First-principles data

| compound | symmetry | system | theory | remark | result | experiment |
|---|---|---|---|---|---|---|
| O6 Pa2 Sn1 | P-31m | - | r2SCAN+rVV10 | - | magnetic moment 0.0 μB/atom | - |
| H6 Ir1 K1 Sr1 | F-43m | - | r2SCAN | - | magnetic moment 0.0 μB/atom | - |
| Cd1 Cu1 I6 Rb1 | P2 | - | r2SCAN+rVV10 | - | density 4.52 g/cc; E_compound − E_competing phases 94 meV atom⁻¹; cohesive energy of the solid 2.27 eV per atom | - |
| Nb1 Pt3 | I4/mmm | - | PBE | - | magnetic moment 0.0 μB/atom | - |
| Sr2ScO3Cl | P4/nmm | - | r2SCAN+rVV10 | or more | largest principal effective mass of holes 50 m_e | - |
| La1 Ru1 Si2 Tc1 | I-4m2 | - | linear response in PBEsol | - | λ 0.44 | - |
| Bi1 I1 O1 | Pnma | - | r2SCAN+rVV10 | - | volume per atom 25 A^3/atom | Bi1 I1 O1 (P4/nmm): volume = 24.34 Å³/atom (295 K, diffraction) |
| La4 O15 Sr1 Ti4 | P-3c1 | (01-16) facet | r2SCAN | - | γ_surf 1.1 J m⁻² | - |